First-principles data

formula, space group, case, observed, method, remark, result
Mn3WO6, R-3, -1.5% uniaxial strain along [11-20], unstrained Mn3WO6 (R-3): volume = 11.96 Å³/atom (diffraction), PET-OMat-S (machine-learned potential), not the ground state, atomic volume 12.5 Å³ per atom
Cr2OSBr2, "Pmmn, #59", 1 GPa, -, HSE06, -, calculated E_g 2.09 eV
Mg3S2Se, R3m, -, -, PBEsol, -, atomic volume 23.7 Å³ per atom
WAlO4, "C2/m, #12", -, -, r2SCAN, -, atomic volume 10.1 Å³ per atom